Crystal & Space group & System & Theory & Remark & Result & measured \\
\hline
rhombohedral Mg$_3$ZnSTe$_3$ & R3m, no. 160 & - & r²SCAN & - & ΔH$_f$ -1.0 eV/atom & - \\
hexagonal MnNiSi & P6$_3$/mmc, no. 194 & 6 GPa & PBEsol & - & lattice parameter along the a axis 3.876 angstrom; length of lattice vector c 4.979 angstrom; mass density 7.268 g/cm3; mean nearest-neighbour distance 2.321 angstrom; d$_{min}$(Ni–first shell) 2.238 angstrom; longest Ni bond length in the first coordination shell 2.560 angstrom & MnNiSi (hexagonal Ni2In type, P63/mmc) at ambient pressure: a = 4.04, c = 5.38 Å (1273 K) \\
monoclinic K$_2$CaHfSe$_4$ & P2/m, no. 10 & - & PET-MAD-S 1.6 (machine-learned potential) & - & ΔH$_f$ -1.8 eV/atom & - \\
orthorhombic BaCaTi$_2$O$_6$ & Pmm2, no. 25 & - & r²SCAN & - & volume 12 Å^3/atom & - \\
monoclinic C$_{10}$H$_8$N$_6$ & P2$_1$, no. 4 & 0.5 GPa & PET-OMat-S+D3(BJ) (machine-learned potential) & doubtful: it relaxed to a cell whose proportions differ from the given one's by over 8% & volume 10 Å^3/atom & C10H8N6 (P21) at ambient pressure: volume = 10.59 Å³/atom (172 K, diffraction) \\
CeLi2In & P4/mmm & +4.5% shear strain between [001] and [100] & r²SCAN & doubtful & DOS within ~0.2 eV of E$_F$ 1.159 states/eV per atom & - \\
monoclinic Cd$_4$Mn$_6$TeS$_3$Se$_6$ & Pm, no. 6 & spin-polarized, FM & r²SCAN & - & volume 27 Å^3/atom & - \\
rhombohedral Mg$_2$LaBiO$_6$ & R3, no. 146 & ordering with R3 symmetry, 25% of pairs unlike & HSE12s & - & calculated energy gap 3.5 eV & - \\